Simulation summary

C15 LaNi2 in Fd-3m was studied in DFT-PBEsol, where its density of states within about 0.2 eV of the Fermi level equals 0.592 states/eV per atom, its shear modulus (Hill average) equals 34.09 GPa, its Young's modulus (Hill average) equals 93.21 GPa, its elastic constant C11 equals 155.2 GPa, its elastic constant C12 equals 97.82 GPa and its elastic constant C44 equals 38.25 GPa.
Within DFT-PBEsol, ordered K0.25Na0.75F in Pm-3m, no. 221 is found to have a bulk modulus of 43 GPa.
Experimentally, NaInSe2 (R-3m) has a volume of 23.79 Å³/atom (diffraction). NaInSe2 in R-3m, no. 166 was studied in DFT-PBE, where its volume equals 24.9 Å³/atom.
Within GW (G0W0 from PBE), antifluorite Be2C ((001) plane strained biaxially by +3%) is found to have a theoretical band gap of 1.49 eV.
Within PET-OMAD-S (machine-learned potential), fluorite-type HgF2 is found to have a Poisson's ratio (Hill average) of 0.468, a longitudinal speed of sound in a polycrystal of 3.493 km/s, a transverse speed of sound in a polycrystal of 0.864 km/s and an elastic Debye temperature of 121.4 K.
Within DFT-r2SCAN, Ti2RuAl in P3m1, no. 156 is found to have a theoretical band gap of 0.00 eV.
Within DFT-PBEsol, MgZn3S4 in I-42m (remark: without LO-TO splitting) is found to have a top optical phonon of 367 cm-1.
TaMoN2 in Pmm2, no. 25 was studied in PBE+rVV10L, where its volume equals 10.5 Å³/atom.
Within WC, HfPd2Si2 in I4/mmm, no. 139 is found to have a theoretical band gap of 0.00 eV.
Measurements on LuPO4 (I41/amd) find a volume of 11.44 Å³/atom (298 K, diffraction). Within DFT-PBEsol, zircon-type LuPO4 is found to have a volume of 11.5 Å³/atom.
Experiment gives AgAl (R-3m) a volume of 17.18 Å³/atom (diffraction). AgAl in P3m1, no. 156 was studied in DFT-PBEsol, where its volume equals 16.3 Å³/atom.
W7Ta in P-4m2, no. 115 was studied in PET-MAD-S 1.6 (machine-learned potential), where its energy of formation equals 0.07 eV/atom.
Within HSE06@PBE, MgZn2Te3 in I-4m2, no. 119 is found to have a theoretical smallest direct gap of 2.375 eV.
Experiment gives ZrC (Fm-3m) at ambient pressure a resistivity of 68 μΩ cm. rock-salt ZrC (at p = 4 GPa) was studied in DFT-PBEsol, where its phonon-limited resistivity at 300 K equals 14.8 μΩ cm.
In experiments on unstrained MgS (cubic, Fm-3m), the density is 2.68 g/cm³ (298 K). Within DFT-PBEsol, rock-salt MgS ((001) plane strained biaxially by +1%) is found to have a density of 2.657 g/cm³, a mean distance to the nearest neighbour of 2.576 Å, a shortest distance from Mg to its first shell of neighbours of 2.576 Å, a longest distance from Mg to its first shell of neighbours of 2.615 Å and a strain normal to the (001) plane of -0.529 %.
Within DFT (LDA), AlBP2 in P-4m2, no. 115 (-2.25% equibiaxial strain in (110), other strain components zero) is found to have a theoretical smallest direct gap of 0.369 eV.
TiZrC2 in I41/amd was studied in DFT-PBEsol, where its phonon-limited resistivity at 300 K equals 20.0 μΩ cm.
ordered Si0.5Ge0.5 in P-3m1, no. 164 ((0001) plane strained biaxially by +2%) was studied in DFT-r2SCAN, where its strain normal to the (0001) plane equals -0.484 %.
Within DFT-PBEsol, Ir2GeSi in Fm-3m is found to have a lowest optical phonon at the zone centre (negative if imaginary) of 61.21 cm⁻¹.
When unstrained CdS (wurtzite, P63mc) is measured, the hole mass is 0.8 m_e. Within DFT (LDA), cubic CdS in F-43m, no. 216 (-2.25% equibiaxial strain in (111), other strain components zero) is found to have a hole mass (harmonic mean over directions) of 0.292 m_e, an energy relative to the unstrained cell of 12.42 meV/atom and a mean in-plane stress, positive in tension of -3.857 GPa.
Cu3Au-type InPt3 was studied in DFT-r2SCAN, where its density of states within about 0.2 eV of the Fermi level equals 0.712 states/eV per atom, its mean Fermi velocity equals 4.195 10⁵ m/s, its Drude plasma energy (mean over directions) equals 5.011 eV and its resistivity times mean free path, ρλ (mean over directions) equals 9.671 10⁻¹⁶ Ω m².
Ta2NbCN2 in P-6m2, no. 187 was studied in DFT-r2SCAN, where its density of states within about 0.2 eV of the Fermi level equals 0.390 states/eV per atom, its Drude plasma energy (mean over directions) equals 3.945 eV, its Drude plasma energy (in the basal plane) equals 4.675 eV, its Drude plasma energy (along c) equals 1.726 eV, its resistivity times mean free path, ρλ (mean over directions) equals 14.82 10⁻¹⁶ Ω m² and its resistivity times mean free path, ρλ (in the basal plane) equals 10.54 10⁻¹⁶ Ω m².
InAl2P2As in I-4m2, no. 119 was studied in DFT-PBEsol, where its bulk modulus equals 75 GPa.
Within B3LYP, InBN2 in P-4m2, no. 115 (+1% equibiaxial strain in (001), other strain components zero) is found to have a theoretical band gap of 2.42 eV.